Simulation summary

crystal; symmetry; system; theory; result; expt.
bcc elemental lithium; -; -1.6% biaxial strain in the (001) plane; PET-OMAD-S (machine-learned potential); mean atomic volume 20.3 A^3/atom; unstrained Li (Im-3m): volume 21.05 Å³/atom (20 K, diffraction)
AlB2-type titanium diboride; -; at 1.5 GPa; PBEsol; volume change -0.562 %; -
WMoN2; P-6m2; -; r2SCAN; "density of electronic states g(E) within roughly 0.2 eV on either side of the Fermi level 0.513 states/eV per atom; average vF 6.367 10⁵ m/s; isotropically averaged Drude plasma energy 7.704 eV; basal-plane Drude plasma energy ħω_p 7.345 eV; c-axis Drude plasma frequency 8.375 eV; orientation-averaged ρλ product 5.597 10⁻¹⁶ Ω m²"; -
rock-salt CaS; Fm-3m; +2.4% uniaxial strain along [001], other dimensions held; PET-OMAD-S (machine-learned potential); "E_strain 4.898 meV atom⁻¹; applied uniaxial stress (σ > 0 for tension) 2.785 GPa"; -
cubic Pt2Li; Fd-3m, No. 227; -; WC; mean atomic volume 16.6 A^3/atom; volume 18.29 Å³/atom (diffraction)
trigonal TiZr2C3; P-3m1, No. 164; -; rev-vdW-DF2; formation enthalpy -0.94 eV/atom; -
B2 NiAl; Pm-3m; -; LDA; incompressibility 187 GPa; bulk modulus 166 GPa
tetragonal IrO2 (iridium(IV) oxide); P4_2/mnm, No. 136; -1.2% biaxial strain in the (001) plane; PBEsol; ε⊥ (normal to the (001) plane) 0.769 %; -
α-aluminum trihydride; -; -0.75% biaxial strain in the (0001) plane; PET-OMat-S (machine-learned potential); mean atomic volume 8.6 A^3/atom; unstrained AlH3 (Pnnm): volume 9.52 Å³/atom (293 K, diffraction)
tetragonal AgAu; P4/mmm, No. 123; -; PET-OMAD-S (machine-learned potential); "Voigt–Reuss–Hill shear modulus 38.14 GPa; isotropic Young's modulus in the Voigt–Reuss–Hill (VRH) scheme 104.5 GPa; polycrystalline Poisson's ratio ν (Hill average) 0.371; polycrystalline longitudinal sound velocity 3.505 km s⁻¹; isotropic aggregate VS 1.589 km s⁻¹; elastic Debye temperature θD 208.4 K"; -
orthorhombic TiZrN; Pmn2_1, No. 31; -; r2SCAN; "polycrystalline longitudinal sound velocity 7.431 km s⁻¹; isotropic aggregate VS 4.128 km s⁻¹; elastic Debye temperature θD 565.2 K"; -
YPtSb; F-43m; at 0.5 GPa; PBEsol; "lowest optical phonon frequency at Γ (imaginary shown as negative) 133.8 cm⁻¹; mean κ_lat (T = 300 K) 5.539 W/m-K; mean κ_lat of the monoisotopic crystal at T = 300 K 5.563 W/m-K"; -